Simulation summary

When YSbO4 [I41/a] is calculated with r2SCAN+D3(BJ), the volume is 12.4 Å³/atom.

We ran r2SCAN+rVV10 on L12 Ni3Fe and found that its volume is 10.7 Å³/atom. When it is measured, the volume is 11.14 Å³/atom (diffraction).

When CaPd2As3P [Imm2] is calculated with DFT-PBEsol, the energy of formation is -0.41 eV/atom.

We ran DFT-PBEsol on Sn3Ge2SiN8 [R3m] (at 3 GPa) and found that its volume is 11.1 Å³/atom.

We ran HSE12s on AgCu [Pm-3m] and found that its density of states within about 0.2 eV of the Fermi level is 0.251 states/eV per atom.

When In6N5As [P31m] is calculated with DFT-PBEsol, the shear modulus (Hill average) is 45.12 GPa, the Young's modulus (Hill average) is 119.7 GPa, the elastic constant C11 is 178.4 GPa, the elastic constant C12 is 88.25 GPa, the elastic constant C13 is 75.53 GPa and the elastic constant C33 is 199.7 GPa.

We ran DFT-r2SCAN on Zr2C [P-31m] and found that its volume is 17.0 Å³/atom.

When TiMo3Se2Te6 [P3m1] (under uniaxial strain of +2% in the [1-100] direction) is calculated with LAK, the density of states within about 0.4 eV of the Fermi level is 0.226 states/eV per atom.

When PbGe3Sn2S2Se4 [Amm2] is calculated with DFT-r2SCAN, the volume is 25.1 Å³/atom.

We ran DFT-HSE06 on Mg3Zn2S3Se2 [Cm] and found that its mean distance from Zn to its 4 nearest neighbours is 2.403 Å and its mean distance from Mg to its 4 nearest neighbours is 2.501 Å.

We ran DFT-PBEsol on Mg3Pt2Au [P4/mmm] and found that its lowest optical phonon at the zone centre (negative if imaginary) is 61.84 cm⁻¹.

We ran DFT-PBEsol on SrFe2S4 [I4/m] (remark: doubtful) and found that its hole mass (harmonic mean over directions) is 1.212 m_e.

When CaSnS2 [P4/mmm] is calculated with PET-OMat-S (machine-learned potential), the elastic Debye temperature is 323.7 K.

We ran PBEsol0 on In2GaAlSb3As [P1] (under biaxial strain of -2% in the (001) plane) and found that its energy relative to the unstrained cell is 6.612 meV/atom and its mean in-plane stress, positive in tension is -1.852 GPa.

We ran rVV10 on SnTa2S4Se2 [C2/m] and found that its bulk modulus is 40 GPa.

We ran DFT-r2SCAN on Ba6SrCa2Zn3 [Cmm2] (under biaxial strain of -1.5% in the (001) plane) and found that its lowest optical phonon at the zone centre (negative if imaginary) is 22.11 cm⁻¹.